Crystal, Space group, experiment, Method, Volume [Å³/atom]
TaC, I4/mmm, TaC (Fm-3m): volume = 11.04 Å³/atom (diffraction), PET-OMAD-S (machine-learned potential), 11
ScInN2, Cm, -, PET-MAD-S 1.6+D3(BJ) (machine-learned potential), 12
CoFeMn2V2Ti2, P4mm, -, PBEsol, 12
Cu6Sr2P5, I4/mmm, "volume = 16.06 Å³/atom (293 K, diffraction)", PBE, 16
InGa5As2P4, P1, -, PBEsol, 22
ordered PbS0.5Se0.5, Pmn21, -, PBEsol, 27
HfBaN2, R3m, -, optB88-vdW, 20
NiCsCl3, P63/mmc, "volume = 25.93 Å³/atom (100 K, diffraction)", r²SCAN, 27
ordered Si0.625Ge0.375, P-43m, -, r2SCAN+rVV10, 21
ordered ZnTe0.25Se0.75, P-43m, -, PBE+U, 25
LiNbO3-type TaLiO3, -, "volume = 10.57 Å³/atom (293 K, diffraction)", PET-OMAD-S (machine-learned potential), 10
ZnGeN2, R3m, ZnGeN2 (Pna21): volume = 11.40 Å³/atom (diffraction), PET-MAD-S 1.6 (machine-learned potential), 12
Al2In3AsSb4, Imm2, -, PBEsol, 31
ordered Zr0.5Ti0.5O2, P21, -, PBE+U, 11
ordered Si0.5Ge0.5O2, F-43m, -, PBEsol, 19
Co12IrPd3, P-6m2, -, PBEsol, 12